Computed values

When CuMo2O7 (P2/c, #13) is calculated with r2SCAN meta-GGA, the site magnetic moment (max.) is 0.70 μ_B, the μ_0M is 0.00 T and the FM stabilisation energy against the most favourable competing order is -14 meV per magnetic atom.
When Ti47ReIn16 (Cm) is calculated with r2SCAN meta-GGA (remark: the magnetic order is undecided), the site magnetic moment (max.) is 1.24 μ_B, the μ_0M is 0.03 T and the abs(P(E_F)) is 1 %.
We ran r2SCAN meta-GGA on Y2V2O7 (Fd-3m) and found that its site magnetic moment (max.) is 0.83 μ_B, its μ_0M is 0.19 T, its abs(P(E_F)) is 100 % and its FM stabilisation energy against the most favourable competing order is 9 meV per magnetic atom.
When Ca2BiMnO6 (P21/c, #14) is calculated with r2SCAN meta-GGA, the site magnetic moment (max.) is 2.65 μ_B, the μ_0M is 0.00 T, the abs(P(E_F)) is 0.00 % and the FM stabilisation energy against the most favourable competing order is -17 meV per magnetic atom.
When Sc2VAl3 (R-3m) is calculated with r2SCAN meta-GGA, the site magnetic moment (max.) is 2.13 μ_B, the μ_0M is 0.00 T, the abs(P(E_F)) is 0.00 % and the FM stabilisation energy against the most favourable competing order is -164 meV per magnetic atom.
We ran r2SCAN meta-GGA on In8Rh(PF6)7F6 (P1, #1) (remark: the magnetic order is undecided) and found that its site magnetic moment (max.) is 0.16 μ_B, its μ_0M is 0.00 T and its FM stabilisation energy against the most favourable competing order is 0.0 meV per magnetic atom.
When Ba2CrO4 (P21/c, #14) is calculated with HSE06 hybrid DFT (remark: the magnetic order is undecided), the site magnetic moment (max.) is 1.49 μ_B, the μ_0M is 0.10 T and the FM stabilisation energy against the most favourable competing order is -20 meV per magnetic atom.
We ran r2SCAN meta-GGA on Y3Ga4 (Immm, #71) (remark: the magnetic order is undecided) and found that its site magnetic moment (max.) is 0.13 μ_B, its μ_0M is 0.05 T and its abs(P(E_F)) is 28 %.
In the lab, LaCu3Fe4O12 (Im-3) shows an ordered moment of 4 μB (for Fe, 50 K, neutron powder diffraction). We ran r2SCAN meta-GGA on quadruple perovskite LaCu3Fe4O12 and found that its site magnetic moment (max.) is 3.37 μ_B, its μ_0M is 0.82 T, its abs(P(E_F)) is 93 % and its FM stabilisation energy against the most favourable competing order is 19 meV per magnetic atom.
When LaMgSb2 (P4/nmm, #129) is calculated with r2SCAN meta-GGA, the site magnetic moment (max.) is 0.10 μ_B, the μ_0M is 0.04 T and the abs(P(E_F)) is 38 %.
We ran r2SCAN meta-GGA on Zr2Ni3Al5 (R3m, #160) (remark: the magnetic order is undecided) and found that its site magnetic moment (max.) is 0.13 μ_B, its μ_0M is 0.01 T, its abs(P(E_F)) is 0.00 % and its FM stabilisation energy against the most favourable competing order is -1 meV per magnetic atom.
When Li4Ti3Nb2V3O16 (Cm) is calculated with r2SCAN meta-GGA (remark: the magnetic order is undecided), the site magnetic moment (max.) is 1.80 μ_B, the μ_0M is 0.02 T and the FM stabilisation energy against the most favourable competing order is -16 meV per magnetic atom.
When Ca24AuHf3O32 (P4/mmm, #123) is calculated with r2SCAN meta-GGA (remark: the magnetic order is undecided), the site magnetic moment (max.) is 0.30 μ_B, the μ_0M is 0.01 T and the FM stabilisation energy against the most favourable competing order is 0.0 meV per magnetic atom.
We ran r2SCAN meta-GGA on Cd16Be7MoO24 (Pm, #6) (remark: the magnetic order is undecided) and found that its site magnetic moment (max.) is 0.92 μ_B, its μ_0M is 0.04 T, its abs(P(E_F)) is 1 % and its FM stabilisation energy against the most favourable competing order is 0.0 meV per magnetic atom.
We ran r2SCAN meta-GGA on Sr2CeMnO6 (P21/c, #14) and found that its site magnetic moment (max.) is 2.53 μ_B, its μ_0M is 0.00 T and its FM stabilisation energy against the most favourable competing order is -8 meV per magnetic atom.
We ran r2SCAN+U on Fe2B2O5 (P-1) and found that its site magnetic moment (max.) is 3.43 μ_B, its μ_0M is 0.00 T and its FM stabilisation energy against the most favourable competing order is -4 meV per magnetic atom.
When LaGd3Ta12O36 (Cm, #8) is calculated with r2SCAN meta-GGA (remark: the magnetic order is undecided), the site magnetic moment (max.) is 6.90 μ_B, the μ_0M is 0.12 T and the FM stabilisation energy against the most favourable competing order is 0.0 meV per magnetic atom.
When GdBiS3 (Pnma, #62) is calculated with r2SCAN meta-GGA (remark: the magnetic order is undecided), the site magnetic moment (max.) is 6.98 μ_B, the μ_0M is 0.00 T and the FM stabilisation energy against the most favourable competing order is 0.0 meV per magnetic atom.
We ran r2SCAN+U on TiMo7(P2O7)8 (P-1, #2) and found that its site magnetic moment (max.) is 1.16 μ_B, its μ_0M is 0.16 T and its FM stabilisation energy against the most favourable competing order is 1 meV per magnetic atom.
When MnSb2Se4 (C2/m, #12) is calculated with r2SCAN+rVV10, the site magnetic moment (max.) is 4.36 μ_B, the μ_0M is 0.00 T and the FM stabilisation energy against the most favourable competing order is -13 meV per magnetic atom.
We ran r2SCAN meta-GGA on V3GeC2 (P63/mmc) and found that its site magnetic moment (max.) is 0.40 μ_B, its μ_0M is 0.00 T, its abs(P(E_F)) is 0.00 % and its FM stabilisation energy against the most favourable competing order is -5 meV per magnetic atom.
When Y6N (R-3, #148) is calculated with r2SCAN meta-GGA, the site magnetic moment (max.) is 0.16 μ_B, the μ_0M is 0.00 T, the abs(P(E_F)) is 0.00 % and the FM stabilisation energy against the most favourable competing order is -20.4 meV per magnetic atom.
We ran r2SCAN0 on RhHf7(P2O7)8 (P1) (remark: the magnetic order is undecided) and found that its site magnetic moment (max.) is 0.58 μ_B and its μ_0M is 0.01 T.
When Pr3CuSi2 (Pnma, #62) is calculated with r2SCAN meta-GGA (remark: 4f moments left out), the site magnetic moment (max.) is 0.21 μ_B, the μ_0M is 0.14 T, the abs(P(E_F)) is 45 % and the FM stabilisation energy against the most favourable competing order is 11 meV per magnetic atom.